Formula & Symmetry & Case & Theory & Remark & Result & experimental value \\
\hline
RbCoF3 & Pm-3m & - & rev-vdW-DF2 & - & spin moment per Co atom 2.49 Bohr magnetons & RbCoF3 (phase not stated): ordered moment 3 μB (for Co, 4.2 K) \\
PbB$_{4}$O$_{7}$ & Pmn2$_{1}$ & - & optB88-vdW & - & unit-cell edge length a 10.900 Å; unit-cell parameter b 4.481 Å; c-axis lattice parameter 4.273 Å & a = 10.86, b = 4.463, c = 4.251 Å (293 K, diffraction, on the paper's own axes) \\
alpha-WB & - & - & HSEsol & - & polycrystalline shear modulus G 241 GPa; E$_{iso}$ 597 GPa; aggregate Poisson's ratio 0.242; elastic modulus C$_{11}$ 645 GPa; elastic modulus C$_{12}$ 252 GPa; elastic modulus C$_{13}$ 251 GPa & WB (β, orthorhombic Bf CrB-type, Cmcm): Young's modulus 608 GPa \\
Li3NiCoMnO6 & C2 & - & revPBE & without LO-TO splitting & ω$_{max}$(Γ) 554 cm^-1 & - \\
CrB-type ZrPd & - & - & DFT (r2SCAN) & - & binding energy per atom relative to free atoms 5.57 eV per atom & - \\
OsGe$_{2}$ & C2/m & - & DFT (r2SCAN) & - & unit-cell edge length a 8.999 Å; unit-cell parameter b 3.114 Å; lattice angle β 119.21 degrees & - \\
bismuthinite (Bi2S3) & Pnma & - & r2SCAN0 & - & ε(0) 61.7 & static permittivity 100 (single crystal) \\
rutile SnO$_{2}$ & - & geometry optimized at the r²SCAN+rVV10 level & DFT (r2SCAN) & - & high-frequency dielectric constant 4.09 & electronic permittivity 4 (rutile, directional average) \\
cotunnite-type SnCl$_{2}$ & - & - & vdW-DF3-opt2 & - & unit-cell edge length a 7.691 Å; unit-cell parameter b 4.376 Å; c-axis lattice parameter 9.170 Å & a = 7.793, b = 4.43, c = 9.207 Å (diffraction, on the paper's own axes) \\
D024 ZrPd$_{3}$ & - & - & r2SCAN+D4 & - & volume per atom 15.9 Å3/atom & volume 15.74 Å³/atom (diffraction) \\
NiSO$_{4}$ & Cmcm & - & vdW-DF2 & - & spin moment per Ni atom 1.60 Bohr magnetons & ordered moment 2.1 μB (orthorhombic, for Ni, 4.2 K) \\
half-Heusler HfCoSb & - & - & MS2 & - & polycrystalline shear modulus G 92.8 GPa; E$_{iso}$ 232 GPa; aggregate Poisson's ratio 0.252; elastic modulus C$_{11}$ 306 GPa; elastic modulus C$_{12}$ 81.0 GPa; elastic modulus C$_{13}$ 81.0 GPa & Young's modulus 192 GPa (sound velocities) \\
sillenite-type Bi$_{12}$GeO$_{20}$ & - & - & r2SCAN0 & - & bulk modulus K 66 GPa & bulk modulus 63.3 GPa \\
KBaB$_{5}$O$_{9}$ & P2$_{1}$/c & - & rev-vdW-DF2 & - & E$_{form}$ -2.67 eV per atom & - \\
1T-TiS$_{2}$ & - & - & RPBE & it relaxed far from the starting structure & volume per atom 26.6 Å3/atom & volume 18.96 Å³/atom (diffraction) \\
ThOTe & P4/nmm & - & DFT (r2SCAN) & it relaxed far from the starting structure & binding energy per atom relative to free atoms 6.58 eV per atom & - \\
Li$_{2}$SO$_{4}$·H$_{2}$O & P2$_{1}$ & - & r2SCAN+D4 & - & ε(0) 5.8 & static permittivity 6.5 (298 K, component eps33) \\
antifluorite Li$_{2}$Te & - & at the r2SCAN geometry & RPA & - & E$_{form}$ -1.22 eV per atom & formation enthalpy -85 kcal/mol (298 K) \\
Sr$_{2}$Co$_{2}$O$_{5}$ & Ima2 & - & revPBE & - & volume per atom 13.7 Å3/atom & volume 13.36 Å³/atom (diffraction) \\
PbHfO3 & Pbam & - & r2SCAN0 & - & E$_{form}$ -2.77 eV per atom & - \\
orthorhombic ZnSiN$_{2}$ & - & - & revPBE+D3 & - & unit-cell edge length a 5.223 Å; unit-cell parameter b 6.243 Å; c-axis lattice parameter 5.023 Å & a = 5.246, b = 6.28, c = 5.022 Å (powder XRD, on the paper's own axes) \\
WOCl$_{4}$ & I4 & - & BLYP & - & highest Γ-point phonon frequency including LO-TO splitting 866 cm^-1 & - \\
CsLu$_{7}$Se$_{11}$ & Cmce & - & revPBE & - & E$_{form}$ -1.75 eV per atom & - \\
rock-salt SrSe & Fm$\bar{3}$m & - & DFT (PBEsol) & - & TO(Γ) frequency 136 cm^-1 & zone-centre TO phonon 141 cm⁻¹ \\
Ce$_{7}$Ni$_{3}$ & P6$_{3}$mc & - & r2SCAN+D4 & - & unit-cell edge length a 9.608 Å; c-axis lattice parameter 6.085 Å & - \\
CsCl-type PdIn & - & - & HSEsol & - & E$_{form}$ -0.72 eV per atom & formation enthalpy -122.8 kJ/mol (powder, 320 K, liquid-tin solution calorimetry) \\
PdTe2 & P-3m1 & - & r2SCAN-L & - & unit-cell edge length a 4.081 Å; c-axis lattice parameter 5.321 Å & a = 4.028 Å (Cd(OH)2 (C6) type) \\
spinel Sn3N4 & Fd-3m & - & PBE0 & - & volume per atom 13.0 Å3/atom & - \\
delafossite PdCrO$_{2}$ & - & - & vdW-DF3-opt2 & - & elastic modulus C$_{33}$ 520 GPa; elastic modulus C$_{44}$ 48.9 GPa; elastic modulus C$_{66}$ 58.9 GPa & - \\
Na3Si17 & Fd-3m & - & r2SCAN+D3 & - & unit-cell edge length a 14.647 Å & a = 14.712 Å (clathrate-II, 300 K, synchrotron powder XRD) \\
tetragonal FeTe & - & - & r2SCAN+D4 & - & calculated band-gap energy 0.50 eV & - \\
Heusler Co$_{2}$FeSi & - & - & PBE0 & - & volume per atom 11.1 Å3/atom & - \\